{"formula": "Sc2Ni2Ga", "sg": "Immm, orthorhombic", "xc": "DFT (PBEsol)", "bulk modulus B [GPa]": 122}
{"formula": "Zr2TiAu", "sg": "P4_2/mmc, tetragonal", "xc": "DFT (PBEsol)", "bulk modulus B [GPa]": 135}
{"formula": "Cu3AsSe4", "sg": "P-43m, cubic", "xc": "DFT (PBEsol)", "bulk modulus B [GPa]": 73}
{"formula": "YPdAl5", "sg": "P4/mmm, tetragonal", "xc": "MACE-MPA-0 (machine-learned potential)", "bulk modulus B [GPa]": 91}
{"formula": "FeGa2Al6", "sg": "P-62m, hexagonal", "xc": "PET-OMat-S (machine-learned potential)", "bulk modulus B [GPa]": 82}
{"formula": "In2Al2PSb2As", "sg": "C2, monoclinic", "xc": "PET-OMAD-S (machine-learned potential)", "bulk modulus B [GPa]": 56}
{"formula": "LuScGe2", "sg": "Amm2, orthorhombic", "xc": "MACE-MPA-0 (machine-learned potential)", "bulk modulus B [GPa]": 85}
{"formula": "Mg2Si2PAs3", "sg": "C2, monoclinic", "xc": "SevenNet-l3i5 (machine-learned potential)", "bulk modulus B [GPa]": 63}
{"formula": "AgCuIn2Te4", "sg": "I-42m", "xc": "N12", "bulk modulus B [GPa]": 43}
{"formula": "Fr2Cs2CuBr3", "sg": "Cmmm", "xc": "PET-MAD-S 1.6+D3(BJ) (machine-learned potential)", "bulk modulus B [GPa]": 11}
{"formula": "Os4Al3Si", "sg": "P4/mmm, tetragonal", "xc": "PET-OMat-S (machine-learned potential)", "bulk modulus B [GPa]": 239}
{"formula": "Sb4Se4BrCl3", "sg": "P3m1, trigonal", "xc": "PET-OMat-S+D3(BJ) (machine-learned potential)", "bulk modulus B [GPa]": 21}
{"formula": "NbRuMo4", "sg": "P3m1, trigonal", "xc": "PET-MAD-S 1.6 (machine-learned potential)", "bulk modulus B [GPa]": 176}
{"formula": "SrIrGe2", "sg": "R-3m", "xc": "MACE-MPA-0 (machine-learned potential)", "bulk modulus B [GPa]": 81}
{"formula": "CuAg2Sn", "sg": "I4/mmm, tetragonal", "xc": "HSE06 hybrid DFT", "bulk modulus B [GPa]": 86}
{"formula": "Ta3WCo2", "sg": "Fmm2, orthorhombic", "xc": "EAM (force field)", "bulk modulus B [GPa]": 196}
{"formula": "CdAs2", "sg": "I4_122, tetragonal", "xc": "r2SCAN meta-GGA", "bulk modulus B [GPa]": 45}
{"formula": "MgBe2HgTe4", "sg": "P-42m, tetragonal", "xc": "MACE-MPA-0 (machine-learned potential)", "bulk modulus B [GPa]": 49}
{"formula": "NaAlSnO4", "sg": "I-4, tetragonal", "xc": "MACE-MPA-0 (machine-learned potential)", "bulk modulus B [GPa]": 42}
{"formula": "AlAs", "sg": "P4_2/mnm, tetragonal", "xc": "r2SCAN meta-GGA", "bulk modulus B [GPa]": 70, "expt.": "AlAs (F-43m): bulk modulus = 74 GPa (X-ray diffraction in a diamond anvil cell)"}
{"formula": "Nb2TaMo3", "sg": "Cmm2, orthorhombic", "xc": "DFT (PBEsol)", "bulk modulus B [GPa]": 230}
{"formula": "NaSr2LaTe4", "sg": "P2/m", "xc": "PET-OMAD-S (machine-learned potential)", "bulk modulus B [GPa]": 33}
{"formula": "Li2HgSiTe4", "sg": "I-42m, tetragonal", "xc": "PET-OMat-S (machine-learned potential)", "bulk modulus B [GPa]": 25}
{"formula": "B3N2P", "sg": "I-4m2", "xc": "DFT (PBEsol)", "bulk modulus B [GPa]": 274}
{"formula": "MoPdZn2", "sg": "P4/mmm, tetragonal", "xc": "PET-OMat-S (machine-learned potential)", "bulk modulus B [GPa]": 150}
{"formula": "Pb2ZnSnSe4", "sg": "P2/m, monoclinic", "xc": "PET-OMAD-S (machine-learned potential)", "bulk modulus B [GPa]": 54}
{"formula": "Zn2Hg2SSeTe2", "sg": "Cmm2, orthorhombic", "xc": "Stillinger-Weber (force field)", "bulk modulus B [GPa]": 62}
{"formula": "Y3PdIn2", "sg": "P-3m1, trigonal", "xc": "HSE06 hybrid DFT", "bulk modulus B [GPa]": 70}
{"formula": "KLi2PO3S", "sg": "Cm, monoclinic", "xc": "SevenNet-l3i5 (machine-learned potential)", "bulk modulus B [GPa]": 27}
{"formula": "MoPdGeSi", "sg": "Pmn2_1, orthorhombic", "xc": "PET-OMat-S (machine-learned potential)", "remark": "doubtful: it relaxed to a cell whose proportions differ from the given one's by over 8%", "bulk modulus B [GPa]": 150}
{"formula": "Sr2H2O2ClBr", "sg": "P3m1", "xc": "DFT (PBEsol)", "bulk modulus B [GPa]": 38}
{"formula": "Mg2Y", "sg": "I4/mmm", "xc": "optB88-vdW", "bulk modulus B [GPa]": 36}